Calculated properties

Hf3NbC4 (Pm-3m), (100) surface; r²SCAN; surface energy: 1.75 J/m²
cubic N3OY4 (Pm-3m, no. 221); r²SCAN; volume: 14.4 Å^3/atom
monoclinic C10Hf5Nb3Sc2 (P21/m, no. 11); r²SCAN; volume: 12.1 Å^3/atom
tetragonal AlCuNi2Pt9Zn3(101) (P4/mmm, no. 123); RPBE; RPBE adsorption energy of H: -0.54 eV; ΔE_ads(OH) at the RPBE level: -0.02 eV; RPBE adsorption energy of H relative to that of OH: -0.52 eV
orthorhombic RuSTe(001) (Pbca, no. 61); r2SCAN+rVV10; surface energy: 1.10 J/m²
SnTa2O6 (C2/c), (100) surface; r²SCAN; surface energy: 0.47 J/m²
RbScO2 (P212121); r²SCAN; volume: 18.8 Å^3/atom; vs experiment: RbScO2 (P63/mmc): volume 14.63 Å³/atom (diffraction)
trigonal Cu3Ga12Ir5 (P3m1, no. 156), NM calculation; r²SCAN; volume: 15.6 Å^3/atom
monoclinic O56Sc15Si15SnY (C2, no. 5); HSE06; calculated band-gap energy: 5.68 eV
cubic Hf3NOs2Ta (Fd-3m, no. 227); r²SCAN; calculated band-gap energy: 0.00 eV
sulvanite-type copper tantalum selenide; HSE06; calculated minimum direct band gap: 3.03 eV; calculated band-gap energy (incl. SOC): 2.42 eV; vs experiment: band gap 2.36 eV (powder, optical measurement)
rhombohedral EuHg7S8Se8Zn8 (R3m, no. 160); HSEsol; magnetic moment per atom: 0.22 μB per atom
tetragonal Cu17GaP9 (I-4m2, no. 119); r²SCAN; bulk modulus: 126 GPa
tetragonal O5SeTi (P4/n, no. 85); r2SCAN+U+rVV10; bulk modulus: 70 GPa
triclinic As2Ge3Sr16Te7(001) (P1, no. 1); r2SCAN+rVV10; surface energy: 0.67 J/m²
monoclinic Co3S5Tl (C2/m, no. 12); r²SCAN; magnetic moment per atom: 0.00 μB per atom